## ordered Rb$_2$Zr$_{0.5}$Ti$_{0.5}$Sb$_2$ (space group #23)
PBEsol results
mean atomic volume: 40.8 Å³ per atom

## Sr2CuWO6 (space group I4/m), -0.75% biaxial strain in the (100) plane
r²SCAN results
mean atomic volume: 12.4 Å³ per atom
experiment: unstrained Sr2CuWO6 (I4/m): volume 12.40 Å³/atom (diffraction)

## YLuAl2O6 (space group P-3m1)
HSE06 results
mean atomic volume: 11.5 Å³ per atom

## ordered Cd$_{0.8}$Hg$_{0.2}$Se$_{0.4}$Te$_{0.6}$ (space group #160), at 4 gigapascals
HSE06 results
calculated VBM–CBM gap: 0.89 eV

## In8N2AsP3Sb2 (space group C2)
HSE06 results
calculated VBM–CBM gap: 0.33 eV

## UCu2Si2 (space group I4/mmm)
r²SCAN results
net magnetization: 0.53 Bohr magnetons per atom
experiment: net moment 0.35 μB/atom (at 2 K, by magnetisation measurements, on a single crystal)

## Li$_2$TeS$_4$ (space group #121)
r2SCAN+rVV10 results
ρ: 2.680 g/cm^3
average distance from each atom to its closest neighbor: 2.368 Å
cell length a: 6.320 Å
average distance from the Te site to its 4 nearest neighbors: 2.300 Å

## Fe4Si3Ge3 (space group C222)
LDA results
remark: doubtful: it includes the strain energy of another functional's geometry
formation energy from the elements: -0.42 eV/atom

## C$_{10}$H$_{24}$P$_2$O$_4$ (space group #12), ε_[001] = +1%, uniaxial
HSE06+D3(BJ) results
effective mass of electrons: 1.83 m₀

## FeNi$_6$Cu (space group #123)
PBEsol results
Voigt–Reuss–Hill shear modulus: 102.6 GPa
Hill Young's modulus E$_H$: 266.4 GPa
elastic constant C$_{11}$: 300.9 GPa
elastic constant C$_{12}$: 180.9 GPa
elastic constant C$_{13}$: 179.3 GPa
elastic constant C$_{33}$: 301.3 GPa

## ZrSnTe$_4$ (space group #44)
rev-vdW-DF2 results
mean atomic volume: 30.0 Å³ per atom

## VPt$_2$S$_6$ (space group #148), collinear AFM, moments changing sign from one (10$\bar{1}$0) plane to the next
mBEEF results
largest single-site spin moment (m$_{max}$): 1.299 μB

## C$_{14}$H$_{18}$Br$_2$At$_2$N$_2$ (space group #2), at 3 gigapascals
r²SCAN results
mean atomic volume: 10.6 Å³ per atom

## Mg3In2P4 (space group C2/c), at 6 GPa
PBEsol results
mean atomic volume: 20.1 Å³ per atom

## MnGaAl (space group P42/mmc)
PBEsol results
density of states within about 0.2 eV of the Fermi energy: 0.483 states/eV per atom
spin polarization near E$_F$: 0.08 %
Voigt–Reuss–Hill shear modulus: 76.17 GPa
Hill Young's modulus E$_H$: 187.2 GPa
elastic constant C$_{11}$: 250.8 GPa
elastic constant C$_{12}$: 5.74 GPa

## ZnNi$_3$O$_4$ (space group #223)
OFR2 results
calculated VBM–CBM gap: 0.00 eV

## Zr$_2$PdMn$_3$Al$_2$ (space group #156), (10$\bar{1}$0)-plane biaxial strain: -1.6%
SevenNet-0 (machine-learned potential) results
strain energy E$_s$: 4.860 meV atom⁻¹
mean in-plane stress (negative in compression): -3.113 GPa

## ZrTaMo4 (space group Cmmm)
HSE06 results
remark: doubtful: it includes the strain energy of another functional's geometry
formation energy from the elements: -0.10 eV/atom

## Pt5ZnAl2 (space group Cmmm), on the lattice of Ni5ZnAl2
WC results
calculated VBM–CBM gap: 0.00 eV

## CrCdO$_6$I (space group #163)
PET-OMat-S (machine-learned potential) results
transverse elastic wave velocity in the polycrystal: 2.923 km/s
Debye characteristic temperature from elastic data: 416.8 K

## Ba$_2$Ca$_2$Sb$_2$Se (space group #139)
WC results
remark: without LO-TO splitting
highest phonon wavenumber at q = 0 (without LO–TO splitting): 348 cm⁻¹

## Y$_2$Mo$_2$O$_7$ (space group #227), +2% biaxial (001) strain at constant perpendicular cell length
r²SCAN results
net magnetization: 0.36 Bohr magnetons per atom

## U2Ru3Al (space group P63/mmc)
optB86b-vdW results
density of states within about 0.4 eV of the Fermi energy: 1.651 states/eV per atom

## PbHfSiO$_5$ (space group #15), (100)-plane biaxial strain: +0.75%
HSE06 results
calculated VBM–CBM gap: 4.70 eV